Simulation summary

When LiBi4Nb3O14 (space group C2/c, monoclinic) is calculated with HSE, the computed electronic band gap is 4.0 eV. In experiments on it, the band gap is 3.0 eV (UV-visible spectra).

When Pt7Al (space group Fm-3m, cubic) (+3% [111] uniaxial strain) is calculated with MACE-MPA-0 (machine-learned potential), the strain energy is 10.03 meV/atom and the axial stress under uniaxial loading (tensile positive) is 6.865 GPa.

When BeTe (space group F-43m) (+2.4% uniaxial strain along [110]) is calculated with GAM, the hole conductivity effective mass (directional harmonic mean) is 0.288 m_0, the strain energy is 3.721 meV/atom and the axial stress under uniaxial loading (tensile positive) is 2.124 GPa.

When gamma-SeO2 (space group Pmc21) (+3.6% shear strain between [001] and [100]) is calculated with r²SCAN, the computed electronic band gap is 4.0 eV.

When In5Ga2AlN8 (space group P3m1, trigonal) is calculated with HSE, the volume is 14 Å3/atom.

We ran r²SCAN on InGa3BAs5 (space group R3m, rhombohedral) (external pressure of 2 GPa) and found that its computed electronic band gap is 0.0 eV.

When La2CCl2 (space group P-3m1, trigonal) is calculated with HSE06+D3(BJ), the enthalpy of formation is -1.6 eV atom⁻¹.

When ZrIr7 (space group Fm-3m, cubic) is calculated with HSEsol, the computed electronic band gap is 0.0 eV.